* AgCNS [C2/c], -1.5% biaxial strain in the (100) plane: LC-ωPBE calculated lowest direct bandgap 8.871 eV
* Ba2Lu2O5 [P4/mmm]: WC formation energy per atom -3.3 eV/atom
* Ca3SiO5 [I4/mcm]: MACE-MPA-0 (machine-learned potential) volume per atom 13 A^3/atom; vs lab value: Ca3SiO5 (Cm): volume = 13.36 Å³/atom (diffraction)
* Ti3Nb3Pt2 [R32]: DFT (PBEsol) reflectivity R(λ = 589 nm) 70.92 %, refractive index at 589 nm 3.118, absorption index k at 589 nm 5.092, refractive index at 193 nm 1.228, absorption index k at 193 nm 2.617
* ScNaSnS4 [Imma]: DFT (PBEsol) (remark: without LO-TO splitting) highest-frequency Γ mode without LO–TO splitting 335 cm-1
* Ti2SnS4Te2 [Cm]: DFT (r2SCAN) calculated band gap 0.0 eV
* NbTe2 [P63/mmc]: LDA (VWN) calculated band gap 0.0 eV; vs lab value: NbTe2 (C2/m): band gap = 0 eV (a metal, no gap)
* LiTiPtGa [F-43m]: DFT (r2SCAN) volume per atom 14 A^3/atom
* In4NPBi2 [P3m1], at 2 gigapascals: TM (remark: doubtful) DOS within ~0.2 eV of E_F 0.449 states/eV per atom
* PbPtN [P42/mmc]: DFT-LDA (remark: without LO-TO splitting) highest-frequency Γ mode without LO–TO splitting 921 cm-1
* Hf2MoCd [P4/mmm], same cell size and shape as Hf2MoIn: MACE-MPA-0 (machine-learned potential) C44 69.83 GPa, ν_VRH 0.298, longitudinal wave speed c_L in a polycrystal 4.224 km s⁻¹, polycrystalline shear wave velocity 2.266 km s⁻¹, Debye temperature (elastic) 277.7 K
* C16H10ZnN4O2 [P-1], under uniaxial strain of -2.4% in the [100] direction: r²SCAN+D3(BJ) (remark: doubtful: the cell isn't fully relaxed) calculated lowest direct bandgap 2.637 eV